According to MS0, Ni₂Te [P6₃/mmc] has an average volume per atom of 15.0 A^3/atom.
At the DFT (r2SCAN) level, In₅AlAs₄Sb₂ [P3m1] shows an average volume per atom of 29.7 A^3/atom.
According to DFT (r2SCAN), MnFeIr₂Co₂Ga₂ [P4̄m2] has an average volume per atom of 12.9 A^3/atom.
According to DFT (r2SCAN), NaAg₂LaP₂ [P3̄m1] has an average volume per atom of 21.0 A^3/atom.
According to PET-OMat-S (machine-learned potential), CuMoF₆ [P6₃/mmc] has an average volume per atom of 15.5 A^3/atom.
According to DFT (r2SCAN), UPt₄B [P6/mmm] (under biaxial strain of +0.5% in the (112̄0) plane) (remark: doubtful) has an average volume per atom of 16.4 A^3/atom.
According to r2SCAN+D3(BJ), OsSb₆O₁₂ [R3̄] (remark: doubtful: two programs disagree under rev-vdW-DF2) has an average volume per atom of 14.9 A^3/atom.
According to N12, ScNi7O12 [Im-3] (remark: doubtful) has an average volume per atom of 8.7 A^3/atom.
According to HISS, UNi₂Al₃ [P6/mmm] (remark: not the ground state; doubtful) has an average volume per atom of 15.9 A^3/atom.
At the MACE-MPA-0 (machine-learned potential) level, InScPt₂Ga₂ [P3̄m1] (under 2.5 GPa) shows an average volume per atom of 17.2 A^3/atom.
According to SevenNet-0 (machine-learned potential), Al₃AuO₆ [P1̄] has an average volume per atom of 10.5 A^3/atom.
According to DFT (PBEsol), Mg₃InTe₄ [Cmmm] has an average volume per atom of 26.8 A^3/atom.
According to PET-OMat-S (machine-learned potential), CrTi₂HfC₂N₂ [Cm] (ordering with Cm symmetry, 29% of pairs unlike) has an average volume per atom of 10.3 A^3/atom.
At the PET-OMat-S (machine-learned potential) level, MgPd₅ [R32] shows an average volume per atom of 15.5 A^3/atom.
According to DFT (r2SCAN), CdRuNi₂C [P4/mmm] (uniaxial [100] strain of +3%) has an average volume per atom of 12.2 A^3/atom.
Experiment gives La3FeGaS7 (P63) a volume of 22.52 Å³/atom (173 K, diffraction). At the DFT (PBEsol) level, La3FeGaS7 [P63] (spins ferromagnetic) (remark: doubtful: the run may have ended in a false, metastable or unconverged electronic or spin state) shows an average volume per atom of 21.3 A^3/atom.